DFT results

Formula	Symmetry	Case	Functional	Remark	Result	experiment
LiNbO3-type ZnSnO3	R3c	-	rigid-ion Morse (force field)	-	cell volume per atom 11.0 Å³/atom	-
FeNi	Pm-3m	-	EAM (force field)	-	cell volume per atom 10.8 Å³/atom	FeNi (P4/mmm): volume = 11.49 Å³/atom (diffraction)
K$_3$NbO$_8$	#121	-	vdW-DF-cx	-	formation enthalpy -1.67 eV atom⁻¹	-
Cu3TeS3Cl	R3m	+1.6% biaxial strain in the (0001) plane	r2SCAN	-	E$_{strain}$ 3.200 meV/atom; ⟨σ$_∥$⟩ (tension positive) 1.711 GPa	-
Te$_3$MoO$_{12}$	#123	-	HSE06	-	theoretical smallest direct gap 1.527 eV	-
bismuth niobate	#65	-	MACE-MPA-0 (machine-learned potential)	-	formation enthalpy -2.12 eV atom⁻¹	-
lanthanum copper oxyselenide	#129	-1.5% biaxial strain in the (110) plane, other dimensions held	PBEsol	-	lowest zone-center optical phonon frequency (negative if imaginary) 59.47 cm⁻¹; orientationally averaged electronic relative permittivity ε$_r$,∞ 8.354; directionally averaged long-wavelength refractive index 2.890	-
AgIn4	I4/mmm	-	r2SCAN	-	formation enthalpy 0.01 eV atom⁻¹	-
Rb$_2$CuInF$_6$	#225	-	r2SCAN	doubtful: the gap is so narrow that the bands may be crossed or inverted	theoretical energy band gap 0.09 eV	-
β-copper pyrophosphate	-	at 12 GPa	PBEsol	-	lattice parameter a 6.550 Å; unit cell dimension b 7.958 Å; c 4.396 Å; D$_{calc}$ 4.560 g/cm3; average nearest-neighbour interatomic distance 1.590 Å; shortest O–neighbor distance in the first coordination shell 1.513 Å	Cu2P2O7 (C2/c) at ambient pressure: density = 4.15 g/cm³
WMoO$_6$	#35	-	r2SCAN	doubtful	hole eff. mass (directional harmonic avg.) 1.664 mₑ	-
WMo$_3$N$_4$	#10	-	PBE	-	electronic density of states near the Fermi level (within about 0.4 eV) 0.459 states/eV per atom; energy relative to the C2/m ordering 0.087 meV/atom	-